Simulation summary

W5Nb3 (space group P-4m2) by r2SCAN meta-GGA → crystallographic density Dx 14.66 g/cm^3, mean distance to the closest neighbouring atom 2.640 Å, unit cell dimension a 5.143 Å, lattice parameter c 5.128 Å, average distance from the Nb site to its first coordination shell 2.914 Å
CuAl6Si2 (space group P-62m) by r2SCAN meta-GGA → crystallographic density Dx 3.348 g/cm^3, mean distance to the closest neighbouring atom 2.518 Å, unit cell dimension a 6.572 Å, lattice parameter c 3.734 Å, ⟨d⟩ from the Cu site to its 9 NNs 2.511 Å
BeCdGe2Sb4 (space group I-4) by r2SCAN meta-GGA → crystallographic density Dx 5.513 g/cm^3, mean distance to the closest neighbouring atom 2.566 Å, unit cell dimension a 6.107 Å, lattice parameter c 12.17 Å, ⟨d⟩ from the Sb site to its 4 NNs 2.645 Å
ZrVGe (space group I4/mmm) by r2SCAN meta-GGA → crystallographic density Dx 7.045 g/cm^3, mean distance to the closest neighbouring atom 2.659 Å, unit cell dimension a 3.734 Å, lattice parameter c 14.53 Å, ⟨d⟩ from the Ge site to its 9 NNs 2.699 Å [lab value: a = 3.75 Å]
AuGeP (space group R3m) by r2SCAN meta-GGA → crystallographic density Dx 8.978 g/cm^3, mean distance to the closest neighbouring atom 2.550 Å, unit cell dimension a 3.568 Å, lattice parameter c 15.12 Å, ⟨d⟩ from the Au site to its 7 NNs 2.836 Å
Ag3AsO4 (space group R3c) by r2SCAN meta-GGA → crystallographic density Dx 6.637 g/cm^3, mean distance to the closest neighbouring atom 1.910 Å, unit cell dimension a 8.670 Å, lattice parameter c 10.66 Å, ⟨d⟩ from the As site to its 4 NNs 1.702 Å [lab value: Ag3AsO4 (P-43n): density 6.66 g/cm³ (298 K)]
Li3Cr2MoO6 (space group C2/m) by r2SCAN meta-GGA (remark: doubtful) → crystallographic density Dx 4.849 g/cm^3, mean distance to the closest neighbouring atom 2.020 Å, unit cell dimension a 5.056 Å, cell length b 8.785 Å, lattice parameter c 5.163 Å, conventional unit cell angle β 108.9 degrees
AgCuZnSiSe4 (space group I-4) by HSE06 hybrid DFT → crystallographic density Dx 5.255 g/cm^3, mean distance to the closest neighbouring atom 2.383 Å, unit cell dimension a 5.602 Å, lattice parameter c 11.70 Å, ⟨d⟩ from the Se site to its 4 NNs 2.467 Å